Simulation summary

ordered Cd0.5Zn0.5Te in P-4m2, #115 (uniaxial strain ε = +0.8% along [001]) was studied in PBEsol+D3(BJ), where its cell volume per atom equals 29.7 Å3/atom.
hexagonal diamond Sn in P63/mmc was studied in DFT-PBEsol, where its cell volume per atom equals 34.6 Å3/atom. As measured, Sn (I41/amd) has a volume of 27.06 Å³/atom (298 K, diffraction).